Computed values

- boron nitride (BN) (F-43m): AFQMC volume 6 Å³ per atom [experimental value: volume 5.91 Å³/atom (diffraction)]
- ordered Al<sub>0.75</sub>In<sub>0.25</sub>N (P-43m): DFT-r2SCAN volume 12 Å³ per atom
- In4Ga2P3As3 (P3m1), at 2 GPa: PET-OMat-S (machine-learned potential) volume 25 Å³ per atom
- disilicon carbide (Si<sub>2</sub>C) (I-4m2): GFN1-xTB (tight binding) volume 14 Å³ per atom
- tetragonal Ba₂CdWO₆ (No. 87), at p = 6 GPa: DFT-HSE06 volume 14 Å³ per atom
- Ag5Al (P4/mmm), at 1.5 GPa: WC volume 16 Å³ per atom
- TaNbCo<sub>6</sub>Al<sub>4</sub> (I4/mmm), -1.5% (001) biaxial strain: r2SCAN+rVV10 volume 12 Å³ per atom
- Sc2O (I41/amd): r2SCAN+D3(BJ)-ATM volume 15 Å³ per atom
- ScInAlN<sub>3</sub> (P3m1), at 8 GPa: MS-B86bl volume 11 Å³ per atom
- HfTi<sub>2</sub>Zn (P4/mmm): TM volume 17 Å³ per atom
- magnesium orthovanadate (Mg<sub>3</sub>V<sub>2</sub>O<sub>8</sub>) (R-3m): r2SCAN+rVV10 volume 11 Å³ per atom
- ordered MgTe<sub>0.75</sub>S<sub>0.25</sub> (Cm): SCAN+rVV10 volume 30 Å³ per atom